{"compound": "RbAuCl4", "space_group": "C2/c", "method": "HSEsol", "lattice parameter along the a axis [Å]": 12.367, "cell length b [Å]": 5.861, "c [Å]": 9.918, "unit cell parameter beta [degrees]": 101.39, "lab value": "b = 5.902 Å (crystal structure determination, on the paper's own axes)"}
{"compound": "UN", "space_group": "Fm-3m", "method": "PBEsol", "heat of formation [eV/atom]": -1.38, "lab value": "formation enthalpy -290.8 kJ/mol (298 K)"}
{"compound": "CCoTS", "space_group": "I-42m", "method": "rev-vdW-DF2", "spin moment at the Co site [μ_B]": 1.86}
{"compound": "hexagonal yttrium disilicide", "method": "PET-OMATPES (a learned potential that was trained on r2SCAN), at its own relaxed structure and not DFT's", "volume [A^3/atom]": 19.1, "lab value": "volume 17.53 Å³/atom (diffraction)"}
{"compound": "yttrium gallium garnet (YGG)", "method": "HSE06+D3", "calculated direct gap E_g^dir [eV]": 5.52, "lab value": "optical gap 5.5 eV (295 K, absorption onset)"}
{"compound": "SeCl4", "space_group": "C2/c", "method": "PBEsol", "volume [A^3/atom]": 30.1, "lab value": "volume 27.18 Å³/atom (diffraction)"}
{"compound": "half-Heusler titanium nickel stannide", "method": "r2SCANh", "elastic tensor component C33 [GPa]": 256, "elastic tensor component C44 [GPa]": 76.5, "elastic tensor component C66 [GPa]": 76.5}
{"compound": "tetragonal RhTi", "method": "r2SCAN0", "remark": "in its own antiferromagnetic order", "magnetization M [μB/atom]": 0.00}
{"compound": "distorted inverse spinel lithium copper vanadate", "method": "B3LYP", "calculated direct gap E_g^dir [eV]": 3.65, "lab value": "optical gap 2.15 eV (single crystal, along b, ellipsometry on cooling)"}
{"compound": "ytterbium monophosphide", "space_group": "Fm-3m", "method": "vdW-DF2", "heat of formation [eV/atom]": -1.22}
{"compound": "hcp thulium", "method": "OFR2", "remark": "4f moments left out", "magnetization M [μB/atom]": 0.00, "lab value": "saturation moment per atom 7.14 μB (low-temperature saturation magnetization)"}
{"compound": "AlCe3", "space_group": "P63/mmc", "method": "r2SCAN+D4", "remark": "in its own antiferromagnetic order", "magnetization M [μB/atom]": 0.00}
{"compound": "orthorhombic potassium chlorate(VII)", "method": "LDA", "volume [A^3/atom]": 13.5, "lab value": "volume 14.80 Å³/atom (120 K, diffraction)"}
{"compound": "orthorhombic perovskite samarium scandium oxide", "method": "BLYP", "remark": "4f levels left out", "calculated bandgap energy [eV]": 4.35, "lab value": "SmScO3 (Pnma): optical gap 5.55 eV (from extrapolating the direct absorption edge, at an unstated temperature, by spectroscopic ellipsometry, on a film)"}
{"compound": "alpha-Sm", "space_group": "R-3m", "method": "PBE0", "lattice parameter along the a axis [Å]": 3.716, "c [Å]": 26.742, "lab value": "a = 3.628, c = 26.231 Å (Sm type, 298 K)"}
{"compound": "tungsten oxide tetrafluoride", "space_group": "P-1", "method": "HSEsol", "remark": "it relaxed far from the starting structure", "calculated direct gap E_g^dir [eV]": 6.56}
{"compound": "caesium hydroxide", "space_group": "Cmc21", "method": "LDA", "heat of formation [eV/atom]": -1.56, "lab value": "CsOH (Cmcm): formation enthalpy -97.72 kcal/mol (298 K)"}
{"compound": "wurtz-stannite CdLi2GeS4", "method": "B3LYP", "heat of formation [eV/atom]": -1.03}
{"compound": "YGa2", "space_group": "P6/mmm", "method": "MACE-MPA-0 (a learned potential that was trained on PBE), at its own relaxed structure and not DFT's", "heat of formation [eV/atom]": -0.68, "lab value": "formation enthalpy -0.706 eV per atom (give or take 0.024, by direct synthesis calorimetry)"}
{"compound": "Pb5S2I6", "space_group": "C2/m", "method": "OFR2", "lattice parameter along the a axis [Å]": 14.390, "cell length b [Å]": 4.420, "c [Å]": 14.624, "unit cell parameter beta [degrees]": 98.23, "lab value": "a = 14.338, b = 4.437, c = 14.552 Å (single crystal, single-crystal X-ray diffraction, on the paper's own axes)"}
{"compound": "strontium metatantalate", "space_group": "Pnma", "method": "HSEsol", "lattice parameter along the a axis [Å]": 10.971, "cell length b [Å]": 7.580, "c [Å]": 5.572, "lab value": "a = 11.013, b = 7.632, c = 5.621 Å (diffraction, on the paper's own axes)"}
{"compound": "Na2SrGeS4", "space_group": "R3c", "system": "on the r2SCAN structure", "method": "HSE06", "calculated bandgap energy [eV]": 3.83, "lab value": "band gap 3.8 eV (powder, optical absorption edge)"}
{"compound": "EuF2", "space_group": "Fm-3m", "method": "revPBE", "heat of formation [eV/atom]": -3.64, "lab value": "formation enthalpy -1188 kJ/mol"}
{"compound": "rhombohedral potassium iodate", "method": "HSE06", "calculated bandgap energy [eV]": 3.95, "lab value": "KIO3 (P1): optical gap 4.02 eV (single crystal, 298 K, optical absorption edge)"}